[LDA] SnGeSe2 (space group Pmc21), sheet, 1 layer: heat of formation = -0.16 eV atom⁻¹
[PBE+D3(BJ)] 1T-TiS₂, N incorporated on the S sublattice, under +1.5% of biaxial strain in the (0001) plane, 1 in 18 (remark: doubtful: the average over energy may be far from the value at the Fermi level itself, and can even change the other way): electronic DOS in a window of about ±0.4 eV centered on the Fermi energy = 0.165 states/eV per atom
[PBEsol] tetragonal SiS₂: a-axis length = 5.490 Å, lattice parameter c = 8.624 Å, D_calc = 2.357 g/cc, mean nearest-neighbor separation = 2.144 Å, average nearest-neighbor distance around S (CN = 2) = 2.144 Å; vs observed: a = 5.42, c = 8.718 Å (X-ray diffraction); SiS2 (orthorhombic, Ibam): density = 2.04 g/cm³
[PBE] trigonal ordered Cd₀.₅Zn₀.₅Te(112̄0) (space group P3m1), 4.5 Å film: surface energy γ = 0.14 J/m²
[CHGNet 0.3.0 (machine-learned potential)] shcherbinaite (V₂O₅), (010) surface, 11.6 Å film: surface energy γ = 0.46 J/m²
[PBEsol] monoclinic ordered In₀.₂₅Ga₀.₇₅P₀.₅Sb₀.₅ (space group Cm): electronic DOS in a window of about ±0.4 eV centered on the Fermi energy = 0.045 states/eV per atom, mixing energy relative to In₂PSb and Ga₂PSb in the R3m structure = -0.407 meV atom⁻¹
[PBE] B4N2AsP (space group R3m): a-axis length = 2.971 Å, lattice parameter c = 29.47 Å, D_calc = 3.918 g/cc, mean nearest-neighbor separation = 1.710 Å, shortest interatomic contact = 1.560 Å
[r²SCAN] trigonal Ge₄Si₃C (space group P3m1), Ga incorporated on the Ge sublattice (site 3 of 4), 1 in 16: a-axis length = 3.734 Å, lattice parameter c = 12.49 Å, mean distance between the dopant and its 4 nearest neighbours = 2.329 Å, relative change in mean atomic volume = -0.134 %
[rSCAN] Nb, neutral interstitial H atom, 32-atom cell (remark: doubtful): electronic DOS in a window of about ±0.4 eV centered on the Fermi energy = 1.274 states/eV per atom
[PBEsol] La2BiO2 (space group I4/mmm), (101) surface, 3.9 Å film: mean nearest-neighbor separation = 2.466 Å, film thickness (nucleus to nucleus) = 1.993 Å, shortest interatomic contact = 2.246 Å
[vdW-DF2] TaVNb2O10 (space group Pm) (remark: doubtful: it relaxed to a cell whose proportions differ from the given one's by over 8%): hole effective mass (harmonic mean over directions) = 8.001 m_0, mixing energy relative to TaNbO₅ and VNbO₅ in the Pmc21 structure = 3.711 meV atom⁻¹
[LAK] AlN (space group F-43m), (110) surface, 12.4 Å film (remark: doubtful: it includes the strain energy of another functional's geometry): surface energy γ = 2.48 J/m²
[PBE] orthorhombic HfNF (space group Pmn2₁): polycrystalline shear wave velocity = 2.606 km/s, ΘD (elastic) = 359.8 K
[r²SCAN] alpha-quartz SiO2 (space group P3221), (0001) surface, 7.3 Å film: E_vac − E_CBM = 4.45 eV; vs observed: SiO2 (amorphous): electron affinity = 0.9 eV (298 K)
[r²SCAN] Hf3TiO8 (space group P-43m), neutral Hf vacancy, 24-atom cell: theoretical max. energy gap near EF = 3.069 eV, theoretical ε(lowest unoccupied) − ε(highest occupied) = 0.000 eV
[r2SCAN+rVV10] trigonal ordered TaWSe₂.₅Te₁.₅ (space group P3m1), As incorporated on the Se sublattice (site 2 of 5), 1 in 15 (remark: doubtful: it includes the strain energy of another functional's geometry): ΔE_sub = 1.78 eV